DFT results

When CdZn2O3 (space group Cc) is calculated with HSE06, the computed direct gap Eg^dir is 1.73 eV, the computed Eg^SOC is 1.72 eV, the calculated density is 6.09 g/cc and the E_compound − E_competing phases is 31 meV per atom.
When the barium nickel germanide BaNiGe (space group Pnma) is calculated with LDA, the mean atomic volume is 23 Å³/atom. In experiments on BaNiGe (Pnma), the volume is 25.03 Å³/atom (293 K, diffraction).
When Rb₂InGe₄As₇ (space group Cm) is calculated with r2SCAN+rVV10 (remark: with most of the surface rearranged), the elongation of the equilibrium crystal shape is 1.11, the Wulff shape flatness is 1.49, the fraction of the Wulff shape covered by the predominant {hkl} family is 28 %, the area-weighted mean surface energy from the Wulff construction is 0.47 J/m2, the ΔEf (5 nm particle) is -0.151 eV per atom and the Wulff crystal sphericity is 0.90.
We ran HSE06 on Mg8AuBe7Si16P32 (space group I-4) and found that its computed energy gap is 0.4 eV.
When Ca3ZnO4 (space group P4/mmm) is calculated with r2SCAN+rVV10, the net magnetic moment μ is 0.0 μB/atom.
We ran HSE06 on the magnesium gallium tin nitride MgGa₂SnN₄ (space group I4̄2m) and found that its computed direct gap Eg^dir is 2.43 eV and its computed Eg^SOC is 2.43 eV.
When Au₈TaO₄(AsO₄)₇ (space group C2) is calculated with r2SCAN, the net magnetic moment μ is 0.0 μB/atom.
We ran r2SCAN on the Rh-Pd compound RhPd₇ (space group Fm3̄m) and found that its average vacancy-set energy is 1.12 eV.
We ran r2SCAN on the calcium bismuth oxide Ca₂Bi₂O₅ (space group P1̄) and found that its computed energy gap is 3.1 eV.
When Cd₂GeSiN₄ (space group I4̄) is calculated with r2SCAN (remark: no self-trapped carrier was found), the STH binding energy is 0.00 eV.
When the (101̄) face of strontium rhenium nitride Sr₂ReN₃ (space group C2/c) is calculated with the study of adsorption in HSE06+D4 (starting from r2SCAN's structures), the energy of adsorption of hydrogen from D4-corrected HSE06 is -0.62 eV, the energy of adsorption of chlorine from D4-corrected HSE06 is -3.10 eV and the E_ads(H) − E_ads(Cl) (HSE06+D4) is 2.48 eV.
We ran r2SCANh on the lanthanum lutetium indium oxide La₂₄LuIn₇O₄₈ (space group Cm) and found that its net magnetic moment μ is 0.0 μB/atom.